At the HSE06 level, MgTa2O6 (Amm2) shows a theoretical E_gap of 5.46 eV. In experiments on MgTa2O6 (P42/mnm), the optical gap is 4.28 eV (at an unstated temperature, from the absorption edge in transmission, on a single crystal).
At the PET-OMat-S (machine-learned potential) level, YAsV2O8 (I-4m2, No. 119) (remark: without LO-TO splitting) shows a highest optical phonon frequency at Γ of 881 cm⁻¹.
At the HSE06 level, Zn2GeTe4 (I-42m, No. 121) shows a theoretical min. direct gap of 1.801 eV.
According to r2SCAN, NbTi5 (Cmmm, No. 65) (remark: doubtful: it includes the strain energy of another functional's geometry) has an enthalpy of formation of 0.11 eV/atom.
According to HSE06, Sn2TiSe6 (C2/m, No. 12) (under biaxial strain of -2% in the (001) plane) (remark: doubtful) has a theoretical E_gap of 0.34 eV.
According to vdW-DF2, lithium iodide (P-3m1, No. 164) (ε_[1-100] = -0.5%, uniaxial) has an average volume per atom of 34.5 Å³/atom. Experiment gives unstrained LiI (Fm-3m) a volume of 27.00 Å³/atom (diffraction).
At the PBEsol level, molybdenum (Fddd, No. 70) shows an incompressibility of 263 GPa. Measurements on Mo (Im-3m) find a bulk modulus of 272.5 GPa (300 K).
According to PBEsol, Mg4ZnO5 (Immm) has a transverse acoustic velocity v_T in polycrystalline form of 5.123 km s⁻¹ and a Debye temperature from elastic constants of 799.5 K.